Compound & Symmetry & System & Method & Result & measured \\
\hline
rhombohedral ordered In₃Te₃.₅Se₀.₅ & No. 160 & well-separated dopants & r²SCAN+D3(BJ) & lattice constant a 8.497 Å; lattice constant c 40.59 Å; shortest distance between the two Se atoms 5.983 Å & - \\
orthorhombic ordered Sn₀.₁₂₅Si₀.₃₇₅Ge₀.₅ & No. 38 & Ga-for-Sn substitution, biaxial ε∥ = -2% on (001), doping level 1/4 & DFT (PBE) & lattice constant a 3.979 Å; lattice constant b 7.976 Å; lattice constant c 11.64 Å; mean distance from the doped site to its 4 nearest neighbours 2.439 Å; change in volume per atom -0.622 % & - \\
orthorhombic ordered Zr₀.₅Ti₀.₅Si₂ & No. 22 & Sc-for-Zr substitution, substitution level 1/6 & DFT (PBE) & lattice constant a 4.962 Å; lattice constant b 8.499 Å; lattice constant c 8.802 Å; mean distance from the doped site to its 10 nearest neighbours 2.761 Å; change in volume per atom -0.169 % & - \\
monoclinic InS & No. 12 & - & PBE+D3(BJ) & lattice constant a 11.69 Å; lattice constant b 3.973 Å; lattice constant c 4.240 Å; density 5.305 g/cm³; mean distance to the nearest neighbour 2.553 Å; β of the conventional cell 110.9 ° & InS (orthorhombic, Pnnm): density = 5.2 g/cm³ (298 K) \\
NaMnSb & P4/nmm & Cr substituting for Mn, 1 in 8 & DFT (PBEsol) & lattice constant a 4.286 Å; lattice constant c 7.438 Å; mean distance from the doped site to its 4 nearest neighbours 2.705 Å; change in volume per atom -0.880 % & - \\
tetragonal Ru₂Cu₃Al₅ & No. 123 & Zn-for-Al substitution (next to 6 Al and 8 Ru), substitution level 1/20 & DFT (PBE) & lattice constant a 3.062 Å; lattice constant c 14.40 Å; mean distance from the doped site to its 14 nearest neighbours 2.788 Å; change in volume per atom 0.154 % & - \\
monoclinic ordered Zr₀.₅Ti₀.₅Te₂ & No. 10 & - & PBE+D3(BJ) & lattice constant a 6.418 Å; lattice constant b 3.774 Å; lattice constant c 6.575 Å; density 6.772 g/cm³; mean distance to the nearest neighbour 2.788 Å; β of the conventional cell 90.19 ° & c = 6.55 Å (X-ray diffraction, on the paper's own axes) \\
cubic CaCl₂ & No. 225 & Br-for-Cl substitution, substitution level 1/32 & r2SCAN meta-GGA & lattice constant a 6.717 Å; mean distance from the doped site to its 4 nearest neighbours 2.995 Å; change in volume per atom 0.661 % & - \\